PET-MAD-S 1.6 (machine-learned potential) run on Al2O3 in R3m finished: average volume per atom = 9.1 Å³/atom [expt.: Al2O3 (R-3c): volume 8.50 Å³/atom (diffraction)]
DFT-PBEsol run on CdPd2La2 in P4/mbm, no. 127 finished: average volume per atom = 23.7 Å³/atom
DFT-r2SCAN run on SnPbBa2O6 in P4/mmm, no. 123 finished: average volume per atom = 15.0 Å³/atom
DFT-PBE run on B2 RuTa in Pm-3m, no. 221 finished: average volume per atom = 16.0 Å³/atom [expt.: volume 16.19 Å³/atom (diffraction)]
SevenNet-l3i5+D3(BJ) (machine-learned potential) run on ZrSiO4 (zirconium orthosilicate) in R-3m, no. 166 finished: average volume per atom = 22.8 Å³/atom [expt.: ZrSiO4 (I41/amd): volume 10.94 Å³/atom (diffraction)]
MACE-MPA-0 (machine-learned potential) run on Cr3Ta3C4 in P3m1, no. 156 finished: average volume per atom = 11.0 Å³/atom
DFT-PBE run on thortveitite-type magnesium diarsenate in C2/m, no. 12, biaxial ε∥ = -1.5%, (010) plane finished: average volume per atom = 12.1 Å³/atom [expt.: unstrained Mg2As2O7 (C2/m): volume 11.77 Å³/atom (diffraction)]
rev-vdW-DF2 run on ordered ZrS0.5Se0.5Te in P3m1, no. 156 finished: average volume per atom = 26.9 Å³/atom
DFT-PBE run on CaSc2HfO6 in R32 finished: average volume per atom = 12.6 Å³/atom
PET-OMAD-S (machine-learned potential) run on ordered Ga0.2Sc0.6Al0.2N in Cm, no. 8 finished: average volume per atom = 10.3 Å³/atom
GFN1-xTB (tight binding) run on SnPb6Se7 in I4/mmm, no. 139, [001] axis strained uniaxially by +2% finished: average volume per atom = 25.9 Å³/atom
vdW-DF run on BiPb2ScO6 in Amm2, no. 38 finished: average volume per atom = 16.2 Å³/atom
DFT-r2SCAN run on epsilon-iron monosilicide, biaxial ε∥ = -0.8%, (001) plane finished: average volume per atom = 10.6 Å³/atom
PET-OMat-S (machine-learned potential) run on ε-dititanium nitride, biaxial ε∥ = +1%, (001) plane finished: average volume per atom = 12.6 Å³/atom [expt.: unstrained Ti2N (P42/mnm): volume 12.37 Å³/atom (diffraction)]
rev-vdW-DF2 run on ordered W0.5Mo0.5S0.5Te1.5 in Imm2, no. 44 finished: average volume per atom = 23.8 Å³/atom
r²SCAN+rVV10 run on Sb3AsSe3 in R3m finished: average volume per atom = 31.3 Å³/atom
DFT-PBE run on ordered In0.75Ga0.25As0.5Sb0.5 in R3m, no. 160 finished: average volume per atom = 31.4 Å³/atom
DFT-PBEsol run on AlTiC2 in P4/mmm, no. 123 finished: average volume per atom = 9.8 Å³/atom
SevenNet-l3i5 (machine-learned potential) run on Ge2Sc2STe4 in Cm, no. 8 finished: average volume per atom = 28.3 Å³/atom
DFT-PBEsol run on cubic SrF2 in Fm-3m finished: average volume per atom = 15.9 Å³/atom [expt.: volume 15.54 Å³/atom (diffraction)]
SevenNet-0 (machine-learned potential) run on AgCoO2 (silver cobaltite) in P4/mmm, no. 123, pressure: 8 GPa (remark: not the ground state; doubtful: it relaxed to a cell whose proportions differ from the given one's by over 8%) finished: average volume per atom = 10.8 Å³/atom
DFT-PBEsol run on NiCo2PtSi4 in Pm, no. 6 finished: average volume per atom = 12.4 Å³/atom
DFT-PBEsol run on H4NF in P63mc finished: average volume per atom = 9.8 Å³/atom [expt.: volume 10.17 Å³/atom (diffraction)]
DFT-PBE run on InAl5 in C2/m, +1.5% uniaxial strain along [001] finished: average volume per atom = 18.4 Å³/atom